DFT results

Formula	Space group	Case	Functional	Remark	Result	observed
V₄O₉	Pnma, #62	+1.5% [010] uniaxial strain, lateral dimensions fixed	DFT (r2SCAN)	-	spin polarization around the Fermi energy 94.33 %; largest on-site spin moment 1.013 Bohr magnetons; strain energy 2.536 meV per atom; σ (uniaxial, tension positive) 4.713 GPa	-
MoPt₂Se₄Te₂	Cm, #8	-	r2SCAN+rVV10	-	spin polarization around the Fermi energy 6.42 %; largest on-site spin moment 1.086 Bohr magnetons	-
CePtIn₂	Cmcm, #63	-	DFT (PBEsol)	-	spin polarization around the Fermi energy 75.01 %; largest on-site spin moment 0.483 Bohr magnetons	-
Hf₂VAl	P4/mmm, #123	constrained to the Hf₂VIn lattice	TASK	-	spin polarization around the Fermi energy -70.67 %; largest on-site spin moment 2.246 Bohr magnetons	-
MnCu₄Cd₅	P4/mmm, #123	-	MS-PBEl	doubtful	spin polarization around the Fermi energy -11.30 %	-
Nb₂MoVS₈	Pmm2, #25	-	rVV10	doubtful	spin polarization around the Fermi energy -14.71 %	-
VRu₄Ge₃	I4/mmm, #139	-	DFT (r2SCAN)	doubtful	spin polarization around the Fermi energy 61.59 %	-
Zr2Mo2CrC5	R3m	-1% uniaxial strain along [0001]	hybrid DFT (HSE06)	-	spin polarization around the Fermi energy -11.59 %; largest on-site spin moment 2.438 Bohr magnetons	-
KPrS₂	R3̄m, #166	+1.6% biaxial strain parallel to (0001)	DFT (PBEsol)	-	spin polarization around the Fermi energy 100 %; largest on-site spin moment 1.910 Bohr magnetons	-
perovskite SrVO₃	-	sheared by +2.25% between the [110] and [001] axes	DFT (PBEsol)	doubtful: the k-mesh, or the interpolation on it, may be too coarse	spin polarization around the Fermi energy 13.74 %; largest on-site spin moment 0.294 Bohr magnetons	-
Ni₃Ag	Pm3̄m, #221	-	DFT (LDA)	-	spin polarization around the Fermi energy -63.58 %; largest on-site spin moment 0.490 Bohr magnetons	-
Ce2AgAuSi2	P3m1	-3% uniaxial strain along [1-100]	DFT (PBEsol)	-	spin polarization around the Fermi energy 71.97 %; largest on-site spin moment 0.721 Bohr magnetons; strain energy 7.784 meV per atom; σ (uniaxial, tension positive) -3.866 GPa	-
Cu3BiO4	P63/mmc	-	rev-vdW-DF2	doubtful	spin polarization around the Fermi energy -29.99 %	-
Ni₄Au₅	I4/mmm, #139	constrained to the Pd₄Au₅ lattice	DFT (r2SCAN)	doubtful	spin polarization around the Fermi energy -72.89 %	-
gamma′-trinickel aluminide	-	ε_[111] = +1.6%, uniaxial	AM05	doubtful: the run may have ended in a false, metastable or unconverged electronic or spin state	spin polarization around the Fermi energy -11.18 %; largest on-site spin moment 0.093 Bohr magnetons	unstrained Ni3Al (cubic Cu3Au type (L1_2), Pm-3m): ordered moment 0.075 μB (for Ni, magnetisation)
Eu4PdCuZn2	P-6m2	-	r2SCAN+D3(BJ)	-	spin polarization around the Fermi energy 49.15 %; shear modulus (VRH average) 11.34 GPa; Young's modulus (Voigt–Reuss–Hill average) 30.13 GPa; c11 58.01 GPa; c12 39.85 GPa; c13 16.77 GPa	-
HoIr₃Cu₂	P6/mmm, #191	constrained to the HoCo₃Cu₂ lattice	DFT (PBEsol)	-	spin polarization around the Fermi energy -51.07 %; largest on-site spin moment 3.643 Bohr magnetons	-
CaCrCoC₂	I4̄m2, #119	moments aligned in the same direction	DFT (LDA)	doubtful: the run may have ended in a false, metastable or unconverged electronic or spin state	spin polarization around the Fermi energy -1.70 %; largest on-site spin moment 0.121 Bohr magnetons	-
Ni₂Co₄Pd	R3m, #160	-	DFT (PBEsol)	-	spin polarization around the Fermi energy -72.37 %; largest on-site spin moment 1.757 Bohr magnetons	-
Cs₂KTiF₆	Fm3̄m, #225	-0.75% biaxial strain parallel to (111)	DFT (r2SCAN)	-	spin polarization around the Fermi energy 100 %; largest on-site spin moment 0.902 Bohr magnetons; mean in-plane normal stress in the tension-positive convention -0.348 GPa	-
Sc₅Fe₄Ga	P4/mmm, #123	-	DFT (PBEsol)	-	spin polarization around the Fermi energy -51.90 %; largest on-site spin moment 1.328 Bohr magnetons	-
MnCu₄Al₅	P4/mmm, #123	-1.5% biaxial strain parallel to (100)	DFT (PBEsol)	-	spin polarization around the Fermi energy -38.89 %; largest on-site spin moment 1.067 Bohr magnetons; mean in-plane normal stress in the tension-positive convention -2.206 GPa	-
CrPt₉Au₂	P4/mmm, #123	-	DFT (PBEsol)	-	spin polarization around the Fermi energy 17.84 %	-
Ni₃Fe	Pmmn, #59	-3% biaxial strain parallel to (001)	DFT (PBEsol)	-	spin polarization around the Fermi energy -56.50 %; largest on-site spin moment 2.658 Bohr magnetons; strain energy 24.67 meV per atom; mean in-plane normal stress in the tension-positive convention -13.40 GPa	unstrained Ni3Fe (Pm-3m): ordered moment 2.97 μB (for Fe, neutron diffraction)